DFT-r2SCAN predicts that Co₆MgP₄ [P6̄m2] has a calculated band gap of 0.00 eV.

DFT-HSE06 gives GaInBr₄ [Pnna] a calculated band gap of 3.24 eV.

DFT-HSE06 predicts that MgLi₂SiSe₄ [I4̄] has a calculated band gap of 3.88 eV.

DFT-HSE06 gives tetragonal BiOI a calculated band gap of 2.32 eV. As measured, it has a band gap of 1.89 eV (298 K, indirect, optical absorption).

DFT-HSE06 predicts that Li2Zn2SiTe5 [C2] has a calculated band gap of 2.35 eV.

DFT-HSE06 predicts that PtRb₂Br₄ [P4/mmm] has a calculated band gap of 2.88 eV.

DFT-r2SCAN gives Na3Ba2N [P-3m1] a calculated band gap of 0.00 eV.

DFT-HSE06 gives Pb(HCO2)2 [Imm2] a calculated band gap of 4.98 eV.

DFT-r2SCAN predicts that VO₂F [Cc] has a calculated band gap of 2.35 eV.

G0W0 with spin-orbit coupling predicts that NbTaK₂O₆ [R3m] has a calculated band gap of 3.67 eV. As measured, KTa0.5Nb0.5O3 (alloy) has a band gap of 3.6 eV.

r2SCAN+D4 predicts that GaCuCl₄ [P4̄2c] has a calculated band gap of 2.35 eV.

GW (G₀W₀@r2SCAN) gives defect chalcopyrite Al₂ZnSe₄ (start: r²SCAN) a calculated band gap of 3.92 eV. In experiments on it, the band gap is 3.5 eV (single crystal, 298 K).

an optimally tuned hybrid with spin-orbit coupling predicts that SbSI [Pnma] has a calculated band gap of 2.17 eV. Experimentally, it has a band gap of 1.9 eV (powder, room-temperature diffuse reflectance).

DFT-HSE06 gives CuI-V a calculated band gap of 2.85 eV. Experimentally, CuI (zincblende, F-43m) has a band gap of 3.1 eV.

DFT-HSE06 predicts that K₂Ge₃O₇ [P4₂/mnm] has a calculated band gap of 4.48 eV.

DFT-HSE06 gives Pb₂Cs₃F₇ [Pnma] a calculated band gap of 5.04 eV.